{"formula": "Lu4S4TeSe", "sg": "C2/m", "xc": "PET-OMAD-S (machine-learned potential)", "formation energy [eV/atom]": -1.71}
{"formula": "A15 Nb3Pt", "sg": "Pm-3n", "xc": "OFR2", "average DOS within approximately ±0.4 eV of the Fermi level [states/eV per atom]": 1.096}
{"formula": "BaRu2SiP", "sg": "I4mm", "xc": "PET-OMat-S (machine-learned potential)", "lowest zone-centre optic mode frequency (negative when imaginary) [1/cm]": 85.23}
{"formula": "Zn5S2Se2Te", "sg": "R3m", "xc": "r2SCAN", "V/N [Å3/atom]": 22.5}
{"formula": "ZnO", "sg": "R3m", "xc": "r2SCAN", "V/N [Å3/atom]": 11.8, "experiment": "ZnO (P63mc): volume 11.90 Å³/atom (298 K, diffraction)"}
{"formula": "In2Ga4PBi5", "sg": "P3m1", "xc": "SevenNet-l3i5+D3(BJ) (machine-learned potential)", "remark": "without LO-TO splitting", "top zone-centre optical mode [1/cm]": 337}
{"formula": "Ru4CN2O", "sg": "P2/m", "xc": "HSE06", "average DOS within approximately ±0.2 eV of the Fermi level [states/eV per atom]": 0.533}
{"formula": "BN", "sg": "F-43m", "case": "sheared by +0.75% between the [110] and [001] axes", "xc": "HSE06+BSE", "RI at 589 nm (incl. excitons)": 2.243, "experiment": "unstrained BN (zinc blende, F-43m): refractive index 2.1 (300 K, infrared)"}